Computed values

Mn3Rh5Sb2 (space group R-3m) was studied in r²SCAN, where its largest site-resolved magnetic moment equals 4.04 μB, its net magnetization equals 1.22 T, its magnitude of the spin polarization at the Fermi level equals 35 % and its energy gain of the FM state over the most stable alternative spin configuration equals 22 meV per magnetic atom. LiCu₃O₄ (space group P-1) was studied in r²SCAN, where its largest site-resolved magnetic moment equals 0.42 μB, its net magnetization equals 0.00 T, its magnitude of the spin polarization at the Fermi level equals 0.0 % and its energy gain of the FM state over the most stable alternative spin configuration equals -19 meV per magnetic atom. Within r2SCAN+rVV10, Mg₄Fe₃O₇ (space group R3) is found to have a largest site-resolved magnetic moment of 3.41 μB, a net magnetization of 0.00 T and an energy gain of the FM state over the most stable alternative spin configuration of -16 meV per magnetic atom. RbCr₂Cl₅ (space group P4/mmm) was studied in GGA-PBE, where its largest site-resolved magnetic moment equals 2.93 μB, its net magnetization equals 0.00 T and its energy gain of the FM state over the most stable alternative spin configuration equals -332 meV per magnetic atom. MgZnMn2O4 (space group Pm) was studied in r2SCAN+U, where its largest site-resolved magnetic moment equals 4.01 μB, its net magnetization equals 0.00 T and its energy gain of the FM state over the most stable alternative spin configuration equals -87.3 meV per magnetic atom. Within r²SCAN, SrFeIO6 (space group P312) is found to have a largest site-resolved magnetic moment of 3.93 μB, a net magnetization of 0.00 T and an energy gain of the FM state over the most stable alternative spin configuration of -8 meV per magnetic atom. NiAs-type vanadium phosphide (space group P6₃/mmc) was studied in r²SCAN, where its largest site-resolved magnetic moment equals 1.14 μB, its net magnetization equals 0.00 T, its magnitude of the spin polarization at the Fermi level equals 0.0 % and its energy gain of the FM state over the most stable alternative spin configuration equals -61 meV per magnetic atom. Within r2SCAN+U, Mn₂FeO₆ (space group Pc) is found to have a largest site-resolved magnetic moment of 3.35 μB, a net magnetization of 0.55 T and an energy gain of the FM state over the most stable alternative spin configuration of -8.1 meV per magnetic atom. Within GGA-PBE, LiVTe₂ (space group P-3m1) is found to have a largest site-resolved magnetic moment of 2.06 μB, a net magnetization of 0.25 T, a magnitude of the spin polarization at the Fermi level of 98 % and an energy gain of the FM state over the most stable alternative spin configuration of 20 meV per magnetic atom. Within r2SCAN+U, K₂CrO₃ (space group Cmc2₁) (remark: the magnetic order is undecided) is found to have a largest site-resolved magnetic moment of 1.52 μB, a net magnetization of 0.21 T and an energy gain of the FM state over the most stable alternative spin configuration of 0.0 meV per magnetic atom. Within r²SCAN, monoclinic iron orthoniobate (space group P2/c) is found to have a largest site-resolved magnetic moment of 3.88 μB, a net magnetization of 0.00 T and an energy gain of the FM state over the most stable alternative spin configuration of -28.6 meV per magnetic atom. Ga₂Cr₃O₈ (space group P1) was studied in r2SCAN+U, where its largest site-resolved magnetic moment equals 2.27 μB, its net magnetization equals 0.74 T and its energy gain of the FM state over the most stable alternative spin configuration equals 2 meV per magnetic atom. Mn2V2O9 (space group C2/m) was studied in r²SCAN, where its largest site-resolved magnetic moment equals 2.28 μB, its net magnetization equals 0.00 T and its energy gain of the FM state over the most stable alternative spin configuration equals -30 meV per magnetic atom. Within r2SCAN+rVV10, Mg₃MnTe₄ (space group Pnma) is found to have a largest site-resolved magnetic moment of 4.41 μB, a net magnetization of 0.00 T and an energy gain of the FM state over the most stable alternative spin configuration of -2.5 meV per magnetic atom. Within r2SCAN+rVV10, Np₂Se₅ (space group P4₂/nmc) is found to have a largest site-resolved magnetic moment of 3.45 μB, a net magnetization of 0.00 T, a magnitude of the spin polarization at the Fermi level of 0.0 % and an energy gain of the FM state over the most stable alternative spin configuration of -76 meV per magnetic atom. CaNb₄Fe₈ (space group P6/mmm) was studied in r²SCAN, where its largest site-resolved magnetic moment equals 2.86 μB, its net magnetization equals 0.00 T, its magnitude of the spin polarization at the Fermi level equals 0.0 % and its energy gain of the FM state over the most stable alternative spin configuration equals -13.5 meV per magnetic atom. Within r²SCAN, Ta4VGeC4 (space group P3m1) is found to have a largest site-resolved magnetic moment of 0.42 μB, a net magnetization of 0.00 T, a magnitude of the spin polarization at the Fermi level of 0.0 % and an energy gain of the FM state over the most stable alternative spin configuration of -6 meV per magnetic atom. K₂Na₄Ir₂O₇ (space group C2/m) was studied in r²SCAN, where its largest site-resolved magnetic moment equals 1.03 μB, its net magnetization equals 0.00 T and its energy gain of the FM state over the most stable alternative spin configuration equals -157.5 meV per magnetic atom. Within r²SCAN, Ba₂CuWO₆ (space group C2/c) is found to have a largest site-resolved magnetic moment of 0.68 μB, a net magnetization of 0.00 T and an energy gain of the FM state over the most stable alternative spin configuration of -8 meV per magnetic atom. Cs2FeNiH6 (space group Fm-3m) was studied in r2SCAN+rVV10, where its largest site-resolved magnetic moment equals 3.32 μB, its net magnetization equals 0.00 T, its magnitude of the spin polarization at the Fermi level equals 0.0 % and its energy gain of the FM state over the most stable alternative spin configuration equals -21 meV per magnetic atom. RbMnCl₄ (space group R-3) was studied in r2SCAN+U, where its largest site-resolved magnetic moment equals 3.78 μB and its net magnetization equals 0.28 T. Cs₂NaCrBr₆ (space group Fm-3m) was studied in GGA-PBE, where its largest site-resolved magnetic moment equals 2.80 μB, its net magnetization equals 0.00 T and its energy gain of the FM state over the most stable alternative spin configuration equals -2 meV per magnetic atom. α-sodium ferrite (space group R-3m) was studied in r²SCAN, where its largest site-resolved magnetic moment equals 3.90 μB, its net magnetization equals 0.00 T and its energy gain of the FM state over the most stable alternative spin configuration equals -18 meV per magnetic atom. Experiment gives NaFeO2 (R-3m) a saturation moment per atom of 1.25 μB (in a saturating field, pulsed-field magnetization to 25 T). Experiment gives NaFeO2 (β, Pna21) an ordered moment of 4.2 μB (for Fe, 290 K). Sc₃MnSi₃ (space group C2/m) was studied in GGA-PBE, where its largest site-resolved magnetic moment equals 1.91 μB, its net magnetization equals 0.00 T, its magnitude of the spin polarization at the Fermi level equals 0.0 % and its energy gain of the FM state over the most stable alternative spin configuration equals -23 meV per magnetic atom. CdFeF₄ (space group I4₁/a) was studied in r2SCAN+U, where its largest site-resolved magnetic moment equals 3.45 μB, its net magnetization equals 0.00 T and its energy gain of the FM state over the most stable alternative spin configuration equals -2 meV per magnetic atom. Within r2SCAN+rVV10, NaNiHF₂ (space group P4/mmm) is found to have a largest site-resolved magnetic moment of 1.39 μB, a net magnetization of 0.00 T and an energy gain of the FM state over the most stable alternative spin configuration of -290.7 meV per magnetic atom. NiGa₂Se₄ (space group P-3m1) was studied in r2SCAN+rVV10, where its largest site-resolved magnetic moment equals 1.32 μB, its net magnetization equals 0.00 T and its energy gain of the FM state over the most stable alternative spin configuration equals -61 meV per magnetic atom. Within r2SCAN+rVV10, PbC₈Bi (space group Pmmm) (remark: the magnetic order is undecided) is found to have a largest site-resolved magnetic moment of 0.19 μB, a net magnetization of 0.00 T, a magnitude of the spin polarization at the Fermi level of 0.0 % and an energy gain of the FM state over the most stable alternative spin configuration of -3.5 meV per magnetic atom. Within r²SCAN, Ba₂MnCd₂As₂O₂ (space group I4/mmm) is found to have a largest site-resolved magnetic moment of 4.08 μB, a net magnetization of 0.00 T and an energy gain of the FM state over the most stable alternative spin configuration of -37 meV per magnetic atom. RaTi₂OTe₂ (space group P4/mmm) was studied in r²SCAN, where its largest site-resolved magnetic moment equals 0.85 μB, its net magnetization equals 0.00 T, its magnitude of the spin polarization at the Fermi level equals 0.0 % and its energy gain of the FM state over the most stable alternative spin configuration equals -135 meV per magnetic atom. Mn₂Co₃NiGe₂ (space group Pn-3m) was studied in r²SCAN, where its largest site-resolved magnetic moment equals 3.41 μB, its net magnetization equals 1.36 T, its magnitude of the spin polarization at the Fermi level equals 100 % and its energy gain of the FM state over the most stable alternative spin configuration equals 172 meV per magnetic atom. MgMnSe₂ (space group I-42d) was studied in DFT-LDA, where its largest site-resolved magnetic moment equals 3.77 μB, its net magnetization equals 0.00 T and its energy gain of the FM state over the most stable alternative spin configuration equals -233 meV per magnetic atom.